DFT results

Al2Cu4Co (R-3m)
functional: HSE06
remark: doubtful
V/N: 12.8 Å3/atom

wolframite-type gallium niobate
functional: GGA-PBEsol
V/N: 10.6 Å3/atom
experiment: GaNbO4 (C2): volume = 12.59 Å³/atom (diffraction)

Cu4Zr6ScY (I4mm)
functional: HSE06
V/N: 20.1 Å3/atom

Sn2CuPd2Au (P3m1)
functional: HSE06
V/N: 17.0 Å3/atom